Calculations on SnSi₃S₈ (space group P4̄, #81) with r2SCAN yield a mass per unit volume of 2.66 g/cm^3, an energy above the convex hull of competing phases of 35 meV per atom and a crystal binding energy relative to isolated atoms of 4.07 eV per atom.

Calculations on Mg₂MnH₇ (space group Cmcm, #63) with PBE yield a magnetic moment per atom of 0.0 μB per atom.

Calculations on Ba₅Bi₂O₉Br₂ (space group R32, #155) with PBEsol yield a volume per atom of 22 Å^3/atom.

With r2SCAN, we obtain for CsAlGeSi₄ (space group Ama2, #40) a volume per atom of 24 Å^3/atom.

Calculations on YAu6Cd (space group P4/mmm) with PBE yield a mass per unit volume of 14.74 g/cm^3, a crystal binding energy relative to isolated atoms of 3.29 eV per atom and a density of states at the Fermi level of 0.41 per eV per atom.

With r2SCAN+rVV10, we obtain for BiSe (space group Pnnm, #58) a mass per unit volume of 7.91 g/cm^3, an energy above the convex hull of competing phases of 109 meV per atom, a crystal binding energy relative to isolated atoms of 2.88 eV per atom and a density of states at the Fermi level of 0.09 per eV per atom. In the lab, BiSe (hexagonal, P-3m1) shows a density of 8.4 g/cm³.

With r2SCAN+U+rVV10, we obtain for MnSbF8 (space group P-1) a maximum local magnetic moment of 3.13 μB, a magnetization of 0.00 T and a lowest energy among non-FM spin configurations, referenced to FM of -7 meV per magnetic atom.

With r2SCAN, we obtain for Li₂Pd₂PtO₇ (space group C2/m, #12) a mass per unit volume of 6.75 g/cm^3, an energy above the convex hull of competing phases of 68 meV per atom and a crystal binding energy relative to isolated atoms of 4.02 eV per atom.

With r2SCAN, we obtain for BeH2 (space group I-4m2) a mass per unit volume of 0.71 g/cm^3 and a crystal binding energy relative to isolated atoms of 2.90 eV per atom. In experiments on BeH2 (amorphous), the density is 0.65 g/cm³ (298 K).

With r2SCAN, we obtain for Ni₂MnGe (space group I4/mmm, #139) a maximum local magnetic moment of 3.66 μB, a magnetization of 1.17 T, an abs(P(E_F)) of 6 % and a lowest energy among non-FM spin configurations, referenced to FM of 54 meV per magnetic atom.

Calculations on Ca₂Ge₂ICl₅ (space group P3m1, #156) with r2SCAN+rVV10 yield a ΔE_f of -1.8 eV per atom.

Calculations on CsTi2ICl4 (space group C2/m) with r2SCAN+rVV10 yield a magnetic moment per atom of 0.0 μB per atom.

Calculations on MnF₃ (space group C2/c, #15) with HSE06 yield a maximum local magnetic moment of 3.27 μB, a magnetization of 0.86 T and a lowest energy among non-FM spin configurations, referenced to FM of 248 meV per magnetic atom. As measured, MnF3 (C2/c) has an ordered moment of 4 μB (monoclinic, for Mn, neutron diffraction).

Calculations on ZnGeF₆ (space group P4₂nm, #102) with HSE06 yield a computed energy gap of 7.3 eV.

With HSE06, we obtain for Sm4Fe3GeO12 (space group R-3) a volume per atom of 11 Å^3/atom.

Calculations on RbKMg₂F₆ (space group P4/mmm, #123) with PBE0 yield a computed energy gap of 10.2 eV.

Calculations on KPO₂F₂ (space group Pnma, #62) with r2SCAN+rVV10 yield a volume per atom of 15 Å^3/atom. As measured, KPO2F2 (Pnma) has a volume of 15.87 Å³/atom (diffraction).

Calculations on NaCdIr₂O₆ (space group C2/m, #12) with r2SCAN yield a mass per unit volume of 7.13 g/cm^3, a crystal binding energy relative to isolated atoms of 4.31 eV per atom and a density of states at the Fermi level of 0.29 per eV per atom.

Calculations on Rb2MoBr6 (space group I4/mmm) with r2SCAN+rVV10 yield a maximum local magnetic moment of 1.46 μB, a magnetization of 0.00 T and a lowest energy among non-FM spin configurations, referenced to FM of -6 meV per magnetic atom.

Calculations on HgZrTe2 (space group P63/mmc) with r2SCAN yield a modulus of rigidity (G) of 12 GPa and a Young's modulus of elasticity of 29 GPa.

Calculations on Hf₂CoAl₃ (space group R3̄m, #166) with r2SCAN yield a mass per unit volume of 8.50 g/cm^3, an energy above the convex hull of competing phases of 13 meV per atom, a crystal binding energy relative to isolated atoms of 5.21 eV per atom and a density of states at the Fermi level of 0.53 per eV per atom.

With r2SCAN+rVV10, we obtain for CsAtF (space group I4/mmm, #139) a ΔE_f of -1.9 eV per atom.

With r2SCAN, we obtain for ThHfIr₂ (space group P2₁/m, #11) a mass per unit volume of 15.99 g/cm^3, an energy above the convex hull of competing phases of 82 meV per atom, a crystal binding energy relative to isolated atoms of 7.63 eV per atom and a density of states at the Fermi level of 0.65 per eV per atom.

With r2SCAN+rVV10, we obtain for GdMg (space group P4/mmm, #123) a magnetic moment per atom of 0.0 μB per atom. Measurements on GdMg (Pm-3m) find a net moment of 2.5 μB/atom (roughly, the net moment of a canted state, at a low temperature, by magnetisation measurements).

Calculations on FeCrF6 (space group R-3) with r2SCAN+rVV10 yield a maximum local magnetic moment of 4.01 μB, a magnetization of 0.25 T and a lowest energy among non-FM spin configurations, referenced to FM of -68 meV per magnetic atom.

With PBEsol, we obtain for Li₄SnS₄ (space group P4₂/nmc, #137) a mass per unit volume of 2.50 g/cm^3. In experiments on Li4SnS4 (orthorhombic, Pnma), the density is 2.6 g/cm³ (100 K, X-ray density).

With PBE, we obtain for CeRu₂B₂ (space group Fddd, #70) a ΔE_f of -0.5 eV per atom.

Calculations on LaPtCd (space group P6̄2m, #189) with r2SCAN yield a ΔE_f of -0.9 eV per atom.

Calculations on La₃Rh₃As₄ (space group I4̄3d, #220) with r2SCAN yield a ΔE_f of -1.0 eV per atom.

With r2SCAN, we obtain for Cu₃FeS₄ (space group I4̄2m, #121) a maximum local magnetic moment of 3.27 μB, a magnetization of 0.25 T, an abs(P(E_F)) of 79 % and a lowest energy among non-FM spin configurations, referenced to FM of 113 meV per magnetic atom.

With HSE06, we obtain for BaNiC₂ (space group I4̄m2, #119) a computed lowest direct bandgap of 1.16 eV.

Calculations on montroydite (HgO) (space group Pnma) with r2SCAN+D4 yield a mass per unit volume of 10.99 g/cm^3 and an energy above the convex hull of competing phases of -409 meV per atom. Measurements on HgO (Pnma) find a density of 11.23 g/cm³ (montroydite, specific gravity).